First-principles data

- Pb7S6Te (space group R-3m, No. 166): HSE06 theoretical E_g^dir 0.879 eV
- ordered SrZr0.5Hf0.5O3 (space group Fm-3m, No. 225), on the lattice of Sr2ZrTiO6: HISS theoretical E_g^dir 6.121 eV
- beta-InSe, -1% uniaxial strain along [0001]: GW (G0W0@HSE06) theoretical E_g^dir 1.462 eV; vs experimental value: unstrained InSe (P63/mmc): band gap 1.28 eV
- chalcopyrite AgGaSe2, at 2 GPa: HSE06 theoretical E_g^dir 1.511 eV; vs experimental value: AgGaSe2 (I-42d) at ambient pressure: band gap 1.79 eV
- Ga2InPAs2 (space group P3m1, No. 156), +1.5% biaxial strain in the (0001) plane: HSE06 theoretical E_g^dir 0.897 eV, strain energy per atom 5.413 meV per atom, half-trace of the in-plane stress tensor (compression negative) 2.114 GPa
- Sr2Ta2O7 (space group Cmc21, No. 36), +1.5% uniaxial strain along [010], other dimensions held: HSE06 theoretical E_g^dir 4.371 eV; vs experimental value: unstrained Sr2Ta2O7 (Cmcm): band gap 4.6 eV
- Ca2Li2STeF2 (space group P4mm, No. 99): B3LYP theoretical E_g^dir 3.613 eV, median optical transition energy 7.510 eV
- ordered GaP0.25As0.25Sb0.5 (space group Amm2, No. 38), at 1 GPa: sX-LDA theoretical E_g^dir 0.400 eV, median optical transition energy 3.870 eV
- AgNCO (space group P21/m, No. 11), at 4.5 GPa: vdW-DF3-opt2 theoretical E_g^dir 3.051 eV
- C6H4F8N2O6 (space group P-1, No. 2), +0.8% biaxial strain in the (100) plane: GW (G0W0@HSE06) theoretical E_g^dir 9.756 eV
- KLiTlSb (space group R3m): HSE06 theoretical E_g^dir 1.321 eV, hole effective mass (harmonic mean over directions) 0.399 m₀
- FrAuCu2S2 (space group C2/m): HSE06 theoretical E_g^dir 2.684 eV
- PoBiBr (space group P3m1, No. 156): vdW-DF-cx theoretical E_g^dir 0.666 eV
- ordered Si0.5Ge0.5S2 (space group I-4, No. 82): SCAN theoretical E_g^dir 3.043 eV
- Pb4GaTaO8 (space group Cmmm, No. 65), at 4 GPa: PBEsol theoretical E_g^dir 1.655 eV
- Ga2Al5As7 (space group R3m): mBEEF theoretical E_g^dir 1.664 eV
- HgN3 (space group P21/c, No. 14), at 1 GPa: HSE06+D3 theoretical E_g^dir 3.443 eV
- CdSnZn2Te4 (space group I-4), +1.5% biaxial strain in the (001) plane: CAM-B3LYP theoretical E_g^dir 4.288 eV
- C6H2Br4 (space group P21/c, No. 14), on the lattice of C6H2Cl4: r2SCAN+D3(BJ) theoretical E_g^dir 3.631 eV
- ordered KZr0.5Ti0.5O3 (space group Cm, No. 8), -0.8% uniaxial strain along [100]: DD-r2SCANH theoretical E_g^dir 5.114 eV
- ordered Mg0.5Cd0.25Zn0.25S (space group Cm, No. 8), at 1.5 GPa: HSE06 theoretical E_g^dir 3.330 eV
- wurtzite MgO (space group P63mc): HSE06 theoretical E_g^dir 4.997 eV; vs experimental value: MgO (Fm-3m): band gap 7.6 eV
- Li2Ge2Te3 (space group C2/m, No. 12): r2SCAN theoretical E_g^dir 0.846 eV
- AgGaS2 (space group P3m1), +1.5% uniaxial strain along [11-20]: HSE06 theoretical E_g^dir 1.937 eV, hole effective mass (harmonic mean over directions) 0.540 m₀, strain energy per atom 0.422 meV per atom, uniaxial stress (+ tensile, − compressive) 0.564 GPa; vs experimental value: unstrained AgGaS2 (I-42d): band gap 2.65 eV
- Cs2TeO2F4 (space group I4/mmm, No. 139): r2SCAN theoretical E_g^dir 3.961 eV
- K2TiWN4 (space group I-4, No. 82): WC theoretical E_g^dir 2.108 eV
- GeSiO3 (space group P2/c, No. 13): HSE06 theoretical E_g^dir 4.522 eV, hole effective mass (harmonic mean over directions) 3.488 m₀
- SrCu2O4 (space group I41/a, No. 88), +3.6% shear strain between [110] and [001]: HSE06 theoretical E_g^dir 2.235 eV
- Cu3TaS3Te (space group R3m), +1% uniaxial strain along [1-100]: r2SCAN theoretical E_g^dir 2.304 eV
- Li2BaGeSTeSe2 (space group Cm, No. 8), on the lattice of Li2BaSiSTeSe2: r2SCAN theoretical E_g^dir 1.441 eV
- calcium ferrite-type CaAl2O4 (space group Pnma), +3% biaxial strain in the (001) plane: PBEsol theoretical E_g^dir 5.043 eV
- Li2CdTe2 (space group P21/m, No. 11), at 1 GPa: BLYP theoretical E_g^dir 0.657 eV